{"compound": "SnGaV6", "space_group": "Pm-3", "system": "↑↓↑↓ spin stacking of (111) planes", "method": "DFT (LDA)", "total magnetic moment per atom [μB/atom]": 0.00}
{"compound": "PbCdSSe", "space_group": "R3m", "method": "PET-MAD-S 1.6 (machine-learned potential)", "formation energy from the elements [eV per atom]": -0.69}
{"compound": "BiSbS3", "space_group": "R3m", "method": "DFT (LDA)", "remark": "without LO-TO splitting", "maximum zone-center phonon frequency (no LO-TO splitting) [cm⁻¹]": 275}
{"compound": "LuH2Cl", "space_group": "P6/mmm", "method": "DFT (PBEsol)", "min. optical phonon freq. at Γ (imag. as negative) [cm⁻¹]": 12.93}
{"compound": "Hf3TiO8", "space_group": "P-4m2", "method": "GLLB-SC", "calculated direct band gap [eV]": 4.318}
{"compound": "SnSi5", "space_group": "P3m1", "method": "rSCAN", "remark": "doubtful: it includes the strain energy of another functional's geometry", "formation energy from the elements [eV per atom]": 0.12}
{"compound": "W2Ta4HfC7", "space_group": "R3m", "system": "+0.75% biaxial strain parallel to (0001)", "method": "DFT (r2SCAN)", "unit cell dimension a [Å]": 3.177, "lattice parameter c [Å]": 53.69, "crystallographic density D_x [g/cm3]": 14.37, "mean NN distance [Å]": 2.226, "d_min(Hf–first shell) [Å]": 2.285, "largest Hf–ligand distance in the first coordination shell [Å]": 2.286}
{"compound": "InF3", "space_group": "R-3c", "expt.": "volume 15.19 Å³/atom (diffraction)", "method": "PET-OMat-S (machine-learned potential)", "atomic volume [Å^3/atom]": 16.2}
{"compound": "BiTb2O2", "space_group": "I4/mmm", "system": "-1.5% biaxial strain parallel to (100)", "method": "WC", "total magnetic moment per atom [μB/atom]": 2.38}
{"compound": "SnSiO4", "space_group": "Pc", "system": "-2% biaxial strain parallel to (001)", "method": "MACE-MPA-0 (machine-learned potential)", "atomic volume [Å^3/atom]": 15.8}
{"compound": "CoTi", "space_group": "Pm-3m", "expt.": "formation enthalpy -82.6 kJ/mol (298 K, direct synthesis calorimetry)", "method": "DFT (PBEsol)", "remark": "not the ground state", "formation energy from the elements [eV per atom]": -0.41}
{"compound": "platinum", "method": "DFT (PBE)", "electronic DOS in a window of about ±0.2 eV centered on the Fermi energy [states/eV per atom]": 1.893, "average electron speed at the Fermi level [10⁵ m/s]": 4.003}
{"compound": "Mo4ZrHf", "space_group": "F-43m", "method": "DFT (PBE)", "electronic DOS in a window of about ±0.2 eV centered on the Fermi energy [states/eV per atom]": 0.553}
{"compound": "germanium nitride", "space_group": "I-43d", "system": "-1.2% [110] uniaxial strain", "method": "DFT (PBEsol)", "ΔE vs. the undeformed cell [meV per atom]": 1.358, "stress along the uniaxial loading direction (positive for tension) [GPa]": -3.068}
{"compound": "Zn2HgCdS4", "space_group": "P3m1", "method": "DFT (PBE)", "min. optical phonon freq. at Γ (imag. as negative) [cm⁻¹]": 29.31}
{"compound": "AlB3N4", "space_group": "Pm", "method": "rev-vdW-DF2", "atomic volume [Å^3/atom]": 7.6}